| crystal | space group | case | method | mean atomic volume [A^3/atom] | measured |
|---|---|---|---|---|---|
| Pb2SnSTe2 | I4/mmm | at 4.5 GPa | PET-MAD-S 1.6 (machine-learned potential) | 29.2 | - |
| BaIrPtO6 | P312 | -0.5% biaxial strain in the (0001) plane | OFR2 | 15.1 | - |
| Mg3Nb6O11 | P-3m1 | -2.25% biaxial strain in the (0001) plane | MACE-MPA-0 (machine-learned potential) | 11.9 | unstrained Mg3Nb6O11 (P-3m1): volume = 11.80 Å³/atom (diffraction) |
| CsScS2 | P63/mmc | - | DFT-HSE06 | 25.8 | - |
| HfTiIr2Co2Ga2 | P-4m2 | - | DFT-PBEsol | 13.8 | - |
| InSb | P42/mnm | - | MACE-MPA-0 (machine-learned potential) | 38.4 | InSb (F-43m): volume = 33.98 Å³/atom (diffraction) |
| Cu2ZnGeTe4 | I-42m | +1% biaxial strain in the (110) plane | N12 | 27.2 | - |
| Nb2V3Mo | R-3m | - | DFT-PBEsol | 15.2 | - |
| Sc3HfAg4 | P4/mmm | - | DFT-PBEsol | 19.2 | - |
| Mg2PbS3 | P-3m1 | - | DFT-r2SCAN | 20.4 | - |
| Ga4B3P7 | R3 | - | DFT-r2SCAN | 16.1 | - |
| elpasolite Cs2KGaF6 | - | - | PET-OMat-S (machine-learned potential) | 19.2 | - |
| Sr2CaBN3 | P4/mmm | - | MACE-MPA-0 (machine-learned potential) | 17.0 | - |
| Nb4WCr3N4 | Amm2 | +0.5% uniaxial strain along [100] | DFT-PBEsol | 11.3 | - |
| SrCa3Ir2Ag2N2 | Fmmm | - | PET-MAD-S 1.6 (machine-learned potential) | 20.5 | - |
| GeSn3S5Te3 | P3m1 | - | rev-vdW-DF2 | 25.5 | - |
| Ga4Al2As3Sb3 | P3m1 | +1.5% biaxial strain in the (0001) plane | DFT-r2SCAN | 26.5 | - |
| Ti2SnN | P63/mmc | -1% biaxial strain in the (0001) plane | DFT-r2SCAN | 14.4 | - |
| La4Ni3PdO10 | P-1 | - | PET-OMat-S (machine-learned potential) | 13.5 | - |
| CuAgGa2Se4 | C2 | - | DFT-PBEsol | 22.9 | - |
| Co5Ti6 | Immm | - | HSEsol | 13.1 | - |
| CeIr3B | Pm-3m | -1.6% biaxial strain in the (001) plane | DFT-PBEsol | 14.8 | - |
| CuAlSiTe4 | I-4 | -3% biaxial strain in the (001) plane | DFT-HSE06 | 29.0 | - |
| BaLi4P2 | R-3m | - | DFT-PBEsol | 18.9 | - |
| TaNb2W3Al2 | C2 | - | DFT-r2SCAN | 16.3 | - |
| LiAgGaBO4 | I-4 | - | DFT-PBEsol | 10.0 | - |
| Ti3VC3N | R3m | - | SG4 | 9.4 | - |
| Sc2Si4O11 | P-1 | - | PET-MAD-S 1.6+D3(BJ) (machine-learned potential) | 14.3 | - |
| PtAuBi2 | P-3m1 | - | MS2 | 23.7 | - |
| Fe2Co2Pd3 | R3m | - | DFT-PBEsol | 12.7 | - |
| melilite-type Ca2MgSi2O7 | - | - | SevenNet-0 (machine-learned potential) | 13.2 | volume = 12.81 Å³/atom (297 K, diffraction) |
| Ru7Al | Fm-3m | - | DFT-PBEsol | 13.4 | - |